Simulation summary

Compound, Symmetry, Case, Functional, Remark, Result, expt.
GaZrF₇, Pnma, -, HSE, -, computed band gap E_g 8.0 eV, -
LiCu2Si, Fm-3m, -, r²SCAN, -, volumetric mass density 5.81 g cm⁻³; cohesive energy 3.72 eV atom⁻¹; DOS(E_F) 0.216 per eV per atom, -
W₄H(N₂)(N₃)₂₃, P1, -, HSE06+D3, -, computed E_g (with SOC) 2.57 eV; volumetric mass density 2.44 g cm⁻³; energy relative to the most stable decomposition products 767 meV atom⁻¹, -
CuGeSiP₃, Cm, -, r²SCAN, -, modulus of rigidity 60 GPa; Young's modulus 150 GPa, -
Cs4Be3As2S2, Cccm, -, HSEsol, -, computed minimum direct band gap 1.93 eV; computed E_g (with SOC) 1.89 eV; volumetric mass density 4.27 g cm⁻³; energy relative to the most stable decomposition products 77 meV atom⁻¹, -
Ga₄As₂O₉, Pbam, (0 1 0)-oriented surface, the study of adsorption in HSE06+D4 (starting from r²SCAN's structures), -, ΔE_H* (HSE06+D4) 1.43 eV, -
K₂MoO₄, C2/m, -, r²SCAN, -, volume per atom 18 Å3/atom, volume = 18.21 Å³/atom (diffraction)
MnNi₈Zn₃N₃, Pmmm, "neutral nitrogen-site vacancy, nitrogen-rich environment", r²SCAN, -, defect formation energy 0.6 eV, -
Na₄CuAgSb₂, Pmma, -, r²SCAN+rVV10, -, formation energy per atom -0.4 eV atom⁻¹, -
Ba₅Sc₂Nb₃Te₅, I4/mmm, -, GGA-PBEsol, -, volumetric mass density 5.58 g cm⁻³; energy relative to the most stable decomposition products 80 meV atom⁻¹; DOS(E_F) 0.61 per eV per atom, -
CsY2Sc2GeS4, R-3m, -, r²SCAN, -, magnetic moment per atom 0.0 Bohr magnetons per atom, -
PrAlO3, R-3c, -, r²SCAN, -, volume per atom 11 Å3/atom, volume = 10.78 Å³/atom (diffraction)
HgTe₂, Pnnm, -, r²SCAN+rVV10, -, magnetic moment per atom 0.0 Bohr magnetons per atom, -
PrRhGe₂, Cmcm, -, r²SCAN, 4f moments left out, magnetic moment per atom 0.0 Bohr magnetons per atom, -
TiSn₂O₆, Cmm2, -, HSE, -, volume per atom 12 Å3/atom, -
Ba₄Sn₃O₁₀, I4/mmm, -, r²SCAN, -, bulk elastic modulus 133 GPa, -